wurtzite boron nitride, biaxially strained by +0.8% in the (11-20) plane; DFT-PBEsol; average volume per atom: 6.0 Å³ per atom [experiment: unstrained BN (F-43m): volume = 5.91 Å³/atom (diffraction)]
half-Heusler TaFeSb (F-43m); DFT-PBE; lowest Γ-point phonon frequency excluding acoustic modes (imaginary reported as negative): 175.6 cm⁻¹
tetragonal Mg14CuMnO16 (P4/mmm); MACE-MPA-0 (machine-learned potential); average volume per atom: 9.8 Å³ per atom
tetragonal WFeZn2 (P4/mmm); DFT-PBEsol; average volume per atom: 13.5 Å³ per atom
orthorhombic SbTaCl8 (Cmmm), at 1 gigapascals; PET-OMat-S+D3(BJ) (machine-learned potential); average volume per atom: 25.6 Å³ per atom
orthorhombic VWN2 (Pmm2); DFT-PBE; average volume per atom: 9.5 Å³ per atom
tetragonal SnHfGe2 (P-4m2); PET-OMat-S (machine-learned potential); average volume per atom: 29.7 Å³ per atom
LaSiGeTaO8 (I-4m2), +1.5% biaxial strain in the (100) plane; DFT-PBEsol; average volume per atom: 12.6 Å³ per atom
Ge3Si5 (P3m1), +3.38% shear strain between [1-100] and [0001]; GW (G₀W₀@PBE); calculated band gap: 0.75 eV
monoclinic NiCuSe2S2 (P2/m), +1.5% axial strain in the [001] direction; DFT-PBEsol; density of electronic states g(E) within roughly 0.2 eV on either side of the Fermi level: 0.544 states/eV per atom; ΔE vs. the undeformed cell: 0.699 meV atom⁻¹; uniaxial stress (tension positive): 0.947 GPa
NbN (Fm-3m); DFT (LDA); average volume per atom: 10.3 Å³ per atom [experiment: volume = 10.52 Å³/atom (diffraction)]
hexagonal ordered CuSe0.25Te0.75 (P-6m2); DFT-PBEsol (remark: doubtful); density of electronic states g(E) within roughly 0.2 eV on either side of the Fermi level: 0.418 states/eV per atom